BaAs2 (C2/c) by PET-OMat-S (machine-learned potential) -> volume 29.8 Å³/atom [observed: BaAs2 (Pc): volume = 28.99 Å³/atom (diffraction)]